Crystal, Space group, Theory, Result, experiment
CuAl2, "P4/mmm, tetragonal", "phonons alone in r2SCAN, at 300 K", "electron mean free path λ at 300 K (r2SCAN, with any SOC correction) 20.4 nm; phonon contribution to the electrical resistivity at 300 K 5.89 μΩ·cm", CuAl2 (I4/mcm): resistivity = 6.5 μΩ cm (295 K)
W2RhPt3, "Pmn21, orthorhombic", "the Boltzmann equation for a metal (on r2SCAN's electron-phonon coupling, with PBEsol's spin-orbit correction)", "electron mean free path λ at 300 K (r2SCAN, with any SOC correction) 2.5 nm; phonon contribution to the electrical resistivity at 300 K at the r2SCAN level, with any spin-orbit coupling (SOC) correction included 66.66 μΩ·cm; square-wire resistivity ρ (w = 8 nm, T = 300 K) 51.9 μΩ·cm; electron transport relaxation time τtr at 300 K (Drude model, r2SCAN, incl. any SOC correction) 6.0 fs; ρ_max/ρ_min over directions (r2SCAN, SOC-corrected where applicable) 2.50; r2SCAN electron-phonon resistivity at 300 K in the lowest-resistivity direction, including any SOC correction 42.38 μΩ·cm", -
Co2PdTe4, Fd-3m, "the Boltzmann equation for a metal (on r2SCAN's electron-phonon coupling, with PBEsol's spin-orbit correction)", "electron mean free path λ at 300 K (r2SCAN, with any SOC correction) 7.5 nm; phonon contribution to the electrical resistivity at 300 K at the r2SCAN level, with any spin-orbit coupling (SOC) correction included 64.29 μΩ·cm; ρ(300 K) for 8 nm × 8 nm wire (r2SCAN, SOC-corrected where applicable) 108.2 μΩ·cm; Drude relaxation time at 300 K 13.6 fs; ρ_max/ρ_min over directions (r2SCAN, SOC-corrected where applicable) 1.00; r2SCAN electron-phonon resistivity at 300 K in the lowest-resistivity direction, including any SOC correction 64.29 μΩ·cm", -
ScZr2N2, Immm, "phonons alone in r2SCAN, at 300 K", "electron mean free path λ at 300 K (r2SCAN, with any SOC correction) 3.8 nm; phonon contribution to the electrical resistivity at 300 K at the r2SCAN level, with any spin-orbit coupling (SOC) correction included 39.30 μΩ·cm", -